1. ordered Ta$_{0.5}$Nb$_{0.5}$NiAl$_{2}$ in Cm: r²SCAN+rVV10 formation energy -0.24 eV/atom
2. LaFe in R$\bar{3}$m: r²SCAN (remark: doubtful: it relaxed to a cell whose proportions differ from the given one's by over 8%) volume 27.4 Å³/atom
3. orthorhombic BeSiN2 in Pna21, Ag substituting for Si, 1 in 8: HISS calculated widest gap near the Fermi level 4.055 eV, calculated gap between filled and empty levels 2.371 eV, net spin moment of the cell 3 μB, largest spin moment on one atom 0.493 μB
4. Sc$_{2}$Mo$_{2}$C$_{3}$ in C2/m: LDA density of states within about 0.2 eV of the Fermi level 0.373 states/eV per atom
5. AgCu$_{2}$Al$_{4}$ (100) surface in I4mm, 6.9 Å thin film: HSEsol calculated band gap 0.00 eV
6. ZrSn$_{3}$Se$_{8}$ in P2/m, In$_{\mathrm{Sn}}$ center (site 1 of 2), 1 out of 9: LDA density of states within about 0.4 eV of the Fermi level 0.425 states/eV per atom
7. Ba$_{2}$Cu$_{3}$O$_{5}$ in Cmmm: SevenNet-0 (machine-learned potential) volume 15.5 Å³/atom
8. TaMo$_{2}$CN$_{2}$ in P$\bar{6}$m2, V$_{\mathrm{Mo}}^{0}$ center, 24-atom simulation cell, with respect to the elemental phases: r²SCAN formation energy 3.35 eV
9. Na$_{3}$AuIn$_{2}$ in Fd$\bar{3}$m: r²SCAN lattice constant a 13.50 Å; vs lab value: a = 13.534 Å (293 K, diffraction)
10. hexagonal ZnTe in P6$_{3}$mc, Sn$_{\mathrm{Zn}}$ center, 1 out of 18: PBEsol0 calculated widest gap near the Fermi level 1.892 eV, calculated gap between filled and empty levels 1.892 eV; vs lab value: ZnTe (P63mc): band gap 2.3 eV (nanostructure, micro-photoluminescence of single nanowires at room temperature)
11. VMoRu6 in Amm2: GGA-PBEsol density 11.56 g/cm³, mean distance to the nearest neighbour 2.639 Å, mean distance from V to its 12 nearest neighbours 2.667 Å, mean distance from Mo to its 12 nearest neighbours 2.678 Å
12. Pt$_{2}$Cu$_{3}$Al$_{2}$ (11$\bar{2}$0) surface in R3m, 6.9 Å thin film: GGA-PBEsol work function 4.69 eV
13. Ti$_{3}$Te, (111)-oriented film, ~7 Å thick, outermost Ti replaced by Hf: GGA-PBEsol work function 4.11 eV
14. L21 FeCo$_{2}$Ga, Al$_{\mathrm{Fe}}$ center, 1 out of 8: PBEsol+DMFT largest lasting moment of a d shell in the paramagnet 2.595 μB, largest instantaneous moment of a d shell 2.798 μB
15. GaTeSiAs in P3m1, sheet, 2 layers: r²SCAN+D3(BJ) cleavage energy 0.29 J/m2
16. Ag$_{9}$Cu$_{3}$Sn$_{4}$ in Pm, V$_{\mathrm{Ag}}^{0}$ center (site 2 of 9), 32-atom simulation cell, with respect to the elemental phases: PET-OMat-S (machine-learned potential) formation energy 0.30 eV
17. MgAu7Al2 in I4/mmm, (110) surface, 6.4 Å film: r²SCAN (remark: doubtful) density of states within about 0.2 eV of the Fermi level 0.272 states/eV per atom
18. rhombohedral UCdO$_{4}$: RS-DDH calculated widest gap near the Fermi level 3.515 eV, calculated gap between filled and empty levels 3.515 eV
19. HfWO$_{4}$ in I4$_{1}$md: WC (remark: doubtful: it includes the strain energy of another functional's geometry) formation energy -2.69 eV/atom
20. Ag$_{4}$In (10$\bar{1}$1) surface in R$\bar{3}$m, 7.7 Å thin film: PET-OMat-S (machine-learned potential) surface energy 0.57 J/m2
21. Y$_{2}$PtSi$_{3}$ in P6/mmm, Ge$_{\mathrm{Si}}$ center, 1 out of 12: r²SCAN-L density of states within about 0.4 eV of the Fermi level 0.324 states/eV per atom
22. Pt3Al in P4/mbm, Rh substituting for Al, 1 in 8: r²SCAN density of states within about 0.4 eV of the Fermi level 0.779 states/eV per atom
23. LaBiO$_{2}$Se (110) surface in P2$_{1}$/m, 10.3 Å thin film: r²SCAN ionization energy 5.26 eV
24. Sr$_{2}$Ag (101) surface in I4/mcm, 13.2 Å thin film: r²SCAN calculated band gap 0.00 eV